MgCd4O5 in R-3m by MACE-MPA-0 (machine-learned potential) -> mean atomic volume 12.8 Å³ per atom
Al4B3P7 in Cm by PET-OMAD-S+D3(BJ) (machine-learned potential) -> mean atomic volume 15.8 Å³ per atom
ordered Si0.5Ge0.5 in P-3m1, #164, uniaxial [0001] strain of -4.5% by GFN1-xTB (tight binding) -> mean atomic volume 22.6 Å³ per atom
HfC in P63/mmc, #194 by revPBE -> DOS within ~0.2 eV of E_F 0.087 states/eV per atom
LiGaS2 in P-3m1, #164, (0001) in-plane biaxial strain of +3% by PBEsol -> mean atomic volume 16.9 Å³ per atom [lab value: unstrained LiGaS2 (Pna21): volume 20.01 Å³/atom (diffraction)]
MgInAlO4 in R3m, #160 by PBEsol -> mean atomic volume 11.2 Å³ per atom
ordered Hf0.5Zr0.5O2 in Cmmm, #65, (001) in-plane biaxial strain of +1.5% by GLLB-SC -> theoretical E_g (direct) 6.411 eV
Ta3Se8 in R-3, #148, using the Ir3Se8 cell parameters by PW91 -> DOS within ~0.4 eV of E_F 0.571 states/eV per atom
TaMoO4 in P21/c, #14, [001]–[010] shear strain: +2.25% by PBE -> maximum atom-resolved spin moment 2.366 μB, strain energy E_s 1.674 meV/atom, shearing stress 2.151 GPa
Zr4V4W3Re in C2/m, #12 by MS2 -> theoretical band gap E_g 0.00 eV
MoSi2-type Au2Al in I4/mmm, at 16 GPa by WC -> DOS within ~0.2 eV of E_F 0.223 states/eV per atom, avg. Fermi velocity v_F 11.68 10⁵ m/s
ordered Ge0.25Si0.75O2 in P2/m, #10, (001) in-plane biaxial strain of +2% by SevenNet-l3i5 (machine-learned potential) -> strain energy E_s 10.44 meV/atom, average in-plane stress (tensile positive) 9.934 GPa
CsVF6 in P42/mcm by PBE+U -> mean atomic volume 20.6 Å³ per atom
SbBN2 in Pmmn by rev-vdW-DF2 -> density ρ 5.692 g/cm³, average nearest-neighbor distance ⟨d_NN⟩ 1.637 Å, lattice parameter a 2.712 Å, b 4.784 Å, c-axis length 7.221 Å, average of the 3 shortest interatomic distances from the Sb site 2.308 Å
CuPt-ordered In0.5Ga0.5P by RPBE -> theoretical E_g (direct) 0.508 eV [lab value: band gap 1.8 eV (CuPt-ordered, 298 K, approximate, spontaneously ordered sample)]
W2MoCo in Fm-3m, #225, uniaxial [111] strain of +0.8% by PBEsol -> DOS within ~0.2 eV of E_F 1.000 states/eV per atom, electron spin polarization in an energy window around E_F -19.26 %, maximum atom-resolved spin moment 1.129 μB, strain energy E_s 0.952 meV/atom, applied uniaxial stress (σ > 0 for tension) 2.662 GPa
AlVS4 in I-4, #82 by PBEsol -> lowest optical phonon frequency at Γ (imaginary shown as negative) 88.52 cm^-1
Cu3Sn in P63/mmc, #194, at a pressure of 3 GPa by PBE -> enthalpy with the Pmmn phase taken as zero -1.910 meV/atom
Sn2PbSeTe2 in P3m1, #156 by PBE0@PBE -> theoretical band gap E_g 0.93 eV
Li2TaVO6 in R3, +3% uniaxial strain along [0001] by MACE-MPA-0 (machine-learned potential) -> mean atomic volume 10.5 Å³ per atom
ordered Si0.5Ge0.25Sn0.25 in Pm, #6, +4.5% biaxial (010) strain at constant perpendicular cell length by PBE -> lowest optical phonon frequency at Γ (imaginary shown as negative) 52.76 cm^-1
MnFeCo6 in P4/mmm, #123 by SevenNet-l3i5 (machine-learned potential) (remark: without LO-TO splitting) -> highest optical phonon frequency at Γ 295 cm^-1
thortveitite-type Mn2P2O7, (100) in-plane biaxial strain of -0.5% by HSE06 -> magnetization M 0.91 Bohr magnetons per atom
hexagonal VSi2 by PBEsol -> mean atomic volume 12.5 Å³ per atom [lab value: volume 12.82 Å³/atom (diffraction)]
rhombohedral Sb, uniaxial [1-100] strain of -0.75% by r2SCAN -> mean atomic volume 31.4 Å³ per atom [lab value: unstrained Sb (R-3m): volume 30.14 Å³/atom (diffraction)]
TiMoS4 in P-6m2, #187, -4.5% biaxial (0001) strain at constant perpendicular cell length by PBE+D3(BJ) -> average nearest-neighbor distance ⟨d_NN⟩ 2.374 Å, smallest first-neighbour distance of molybdenum 2.381 Å, longest Mo bond length in the first coordination shell 2.381 Å
Al5Co2MnNi2 in P4/mmm, #123 by MACE-MPA-0 (machine-learned potential) -> bulk modulus B_0 153 GPa
VOCl in Pmmn, #59, -2.4% biaxial (001) strain at constant perpendicular cell length by LAK -> magnetization M 0.67 Bohr magnetons per atom
BiSbSeTe2, two-dimensional (2D) nanosheet by PBE+rVV10L (remark: doubtful) -> E_vac − E_CBM 4.46 eV
HfSnO4 in P-4m2, #115 by PBEsol (remark: without LO-TO splitting) -> highest optical phonon frequency at Γ 679 cm^-1
TaOS in Pmn21, at 6 GPa by LDA -> theoretical band gap E_g 0.00 eV
hexagonal LiO in P63/mmc, +0.75% biaxial strain in the (0001) plane by PBEsol -> electron effective mass m* 0.90 mₑ